First-principles data

Al4 As1 Ga4 P7 (space group P3m1, no. 156), +0.5% uniaxial strain parallel to [0001]
functional: PBE+D3
directional harmonic mean hole mass ⟨1/mh*⟩⁻¹: 0.283 m0

Fe1 Gd3 Si3 (space group C2/m, no. 12)
functional: PBE+U
net spin moment: 3.15 μB per atom

chalcopyrite CuAlS2 (space group I-42d, no. 122), +2% uniaxial strain parallel to [100]
functional: SevenNet-l3i5 (machine-learned potential)
E_strained − E_unstrained: 1.265 meV/atom
applied uniaxial stress (σ > 0 for tension): 1.102 GPa

Al1 Ga1 O3 (space group R32, no. 155), +1.2% uniaxial strain parallel to [0001]
functional: PBE
calculated minimum vertical band gap: 3.782 eV
measured: Al1 Ga1 O3 (alloy, R-3c): band gap = 6.45 eV (film, XPS energy-loss onset)

NbTi3Si8 (space group Pmm2)
functional: PBEsol
remark: doubtful: the average over energy may be far from the value at the Fermi level itself, and can even change the other way
density of states within about 0.4 eV of the Fermi energy: 0.330 states/eV per atom

Cs1 Mn2 O3 (space group R-3m, no. 166)
functional: PBE+U
ΔEf: -1.79 eV atom⁻¹

ordered Sn0.5Ge2.5N4 (space group R-3m, no. 166)
functional: PBEsol
remark: doubtful: it includes the strain energy of another functional's geometry
ΔEf: 0.02 eV atom⁻¹

Au1 Cu3 Sn4 (space group P2/m, no. 10), uniaxial strain ∥ [100]: +3%, transverse dimensions constant
functional: LDA
calculated energy gap: 0.00 eV

BaCaSn2O6 (space group Pm)
functional: LDA
CBM effective mass: 0.21 m0

Cu1 O1 Sb1 Se1 (space group R3m, no. 160)
functional: SevenNet-0 (machine-learned potential)
ΔEf: -0.45 eV atom⁻¹

Ni3 Pd1 (space group Fm-3m, no. 225), under 2.5 GPa
functional: PBEsol
density of states within about 0.2 eV of the Fermi energy: 1.607 states/eV per atom
average band velocity magnitude at EF: 2.400 10⁵ m/s
degree of spin polarisation around EF: -54.58 %
highest spin moment of any atom: 0.620 Bohr magnetons

Hg1 S4 Sn1 Zn1 (space group I-4, no. 82), -4.5% uniaxial strain parallel to [110]
functional: PET-OMat-S (machine-learned potential)
E_strained − E_unstrained: 6.574 meV/atom
applied uniaxial stress (σ > 0 for tension): -1.841 GPa

RuAsP (space group Pmn21)
functional: PBEsol
remark: without LO-TO splitting
highest Γ-point phonon frequency: 456 cm^-1

O5 Ta1 V1 (space group P21/m, no. 11), +1% uniaxial strain parallel to [100]
functional: PET-OMat-S (machine-learned potential)
atomic volume: 13.4 Å³/atom
measured: unstrained O5 Ta1 V1 (Pnma): volume = 16.19 Å³/atom (diffraction)

Hg1 Se1 (space group P3221, no. 154)
functional: PBE
lowest optical-branch frequency at the BZ center (negative for an imaginary mode): 27.20 cm^-1

C3 Si2 (space group R3m, no. 160), biaxially strained by +1.5% in the (0001) plane
functional: PBEsol
calculated minimum vertical band gap: 1.387 eV

Co5 Fe6 Ni1 (space group Pmmm, no. 47), +1.6% uniaxial strain parallel to [010]
functional: PBE
lattice parameter a: 2.830 angstrom
length of lattice vector b: 5.782 angstrom
unit-cell parameter c: 8.472 angstrom
mass per unit volume: 8.247 g/cc
average nearest-neighbour interatomic distance: 2.462 angstrom
min. Co–1NN distance: 2.458 angstrom

In3NPAs (space group P3m1)
functional: PET-OMAD-S (machine-learned potential)
ΔEf: 0.04 eV atom⁻¹

Hf1 O6 Pb2 Sn1 (space group Pmm2, no. 25), +0.8% uniaxial strain parallel to [100]
functional: PBEsol
calculated energy gap: 2.33 eV

Au3 In1 (space group Fm-3m, no. 225)
functional: PBEsol
density of states within about 0.2 eV of the Fermi energy: 0.282 states/eV per atom
single-crystal elastic constant C11: 130.9 GPa
single-crystal elastic constant C12: 143.8 GPa
single-crystal elastic constant C44: 40.70 GPa

NbVO5 (space group Cm)
functional: rev-vdW-DF2
calculated minimum vertical band gap: 1.938 eV

Al1 Cu1 (space group P-6m2, no. 187), -0.75% uniaxial strain parallel to [0001]
functional: LDA
atomic volume: 12.8 Å³/atom
measured: unstrained Al1 Cu1 (C2/m): volume = 14.03 Å³/atom (diffraction)

ordered In0.5Ga0.5Te (space group I222, no. 23), under biaxial strain of +2% in the (100) plane, other dimensions fixed
functional: WC
E_strained − E_unstrained: 4.535 meV/atom
average of the two in-plane principal stresses (tension taken as positive): 1.159 GPa

Ca1 Cl1 F1 (space group P4/nmm, no. 129)
functional: MS2
calculated minimum vertical band gap: 6.256 eV